Calculated properties

Q: What does LDA give for a sheet of WSeTe (+4.8% biaxial strain in its plane)?
A: The lowest ω$_{opt}$(Γ) (< 0 if imaginary) is 138.8 cm^-1.

Task: estimate the MACE-MPA-0+D3(BJ) (machine-learned potential) result for ScInAlN$_{3}$ in P3m1.
Answer: lowest ω$_{opt}$(Γ) (< 0 if imaginary) 127.9 cm^-1

Task: estimate the PET-OMat-S (machine-learned potential) result for InGaAlN3 in Cm.
Answer: lowest ω$_{opt}$(Γ) (< 0 if imaginary) 90.41 cm^-1

Task: estimate the AM05 result for ReO3-type tungsten(VI) oxide.
Answer: lowest ω$_{opt}$(Γ) (< 0 if imaginary) -279.5 cm^-1

Q: What does MACE-MPA-0 (machine-learned potential) give for HfMoN2 in P-3m1?
A: The lowest ω$_{opt}$(Γ) (< 0 if imaginary) is 115.7 cm^-1.

Q: What does MACE-MPA-0 (machine-learned potential) give for LaYIn$_{2}$O$_{6}$ in P3m1?
A: The lowest ω$_{opt}$(Γ) (< 0 if imaginary) is 49.16 cm^-1.

Task: estimate the optB88-vdW result for Sn2CGe in P-4m2.
Answer: lowest ω$_{opt}$(Γ) (< 0 if imaginary) 40.91 cm^-1

Task: estimate the PBEsol result for tetragonal perovskite BTO (+2.4% biaxial (100) strain at constant perpendicular cell length).
Answer: lowest ω$_{opt}$(Γ) (< 0 if imaginary) -222.2 cm^-1

Task: estimate the PBEsol result for Hg2SSe in P3m1 (+1% uniaxial strain along [0001]).
Answer: lowest ω$_{opt}$(Γ) (< 0 if imaginary) 21.64 cm^-1

Task: estimate the PET-OMAD-S (machine-learned potential) result for TaNbC$_{2}$ in P$\bar{6}$m2.
Answer: lowest ω$_{opt}$(Γ) (< 0 if imaginary) 86.93 cm^-1

Q: What does PET-OMat-S (machine-learned potential) give for YSc$_{2}$Al$_{2}$N$_{5}$ in R3m?
A: The lowest ω$_{opt}$(Γ) (< 0 if imaginary) is 97.74 cm^-1.

Q: What does PBE+D3(BJ) give for tungsten disulphide (WS$_{2}$) in P6$_{3}$/mmc (+3.6% biaxial (0001) strain at constant perpendicular cell length)?
A: The lowest ω$_{opt}$(Γ) (< 0 if imaginary) is 23.85 cm^-1, the mean electronic dielectric constant ε$_{∞}$ is 11.95 and the long-wavelength refractive index n$_{∞}$ averaged over polarisation directions is 3.457.
Experiment gives unstrained WS2 (3R, R3m) an electronic permittivity of 6.8 (along c, 77 K, derived from reflectance at 0.83 um, liquid-nitrogen temperature). Experiment gives unstrained WS2 (layered, uniaxial, P63/mmc) a refractive index of 2.44 (at 1550 nm, along c, spectroscopic ellipsometry).

Q: What does PET-OMat-S (machine-learned potential) give for MnFeCo$_{6}$ in P4/mmm?
A: The lowest ω$_{opt}$(Γ) (< 0 if imaginary) is 149.0 cm^-1.

Q: What does r2SCAN give for RbNaSe in F$\bar{4}$3m (remark: doubtful)?
A: The lowest ω$_{opt}$(Γ) (< 0 if imaginary) is 115.9 cm^-1.

Task: estimate the PBE result for B2 nickel monoaluminide in Pm$\bar{3}$m (+3.6% axial strain in the [001] direction).
Answer: lowest ω$_{opt}$(Γ) (< 0 if imaginary) 284.1 cm^-1

Task: estimate the CHGNet 0.3.0 (machine-learned potential) result for Hf$_{2}$Ag in I4/mmm (remark: doubtful: it relaxed to a cell whose proportions differ from the given one's by over 8%).
Answer: lowest ω$_{opt}$(Γ) (< 0 if imaginary) 73.22 cm^-1